Simulation summary

1. Rb2Cu2TiS4 (P42/mcm), r²SCAN-relaxed geometry: an optimally tuned hybrid with spin-orbit coupling calculated minimum vertical gap between the valence and conduction bands 3.60 eV
2. PtSe2 (P-3m1): r²SCAN0 (remark: it relaxed far from the starting structure) calculated minimum vertical gap between the valence and conduction bands 2.24 eV
3. perovskite BaZrS3 (Pnma): B3LYP calculated minimum vertical gap between the valence and conduction bands 2.28 eV; vs expt.: band gap 1.78 eV (powder, diffuse reflectance)
4. LiSrAlF6 (P-31c): PBE0 calculated minimum vertical gap between the valence and conduction bands 10.50 eV; vs expt.: optical gap 10.4 eV (optical absorption edge)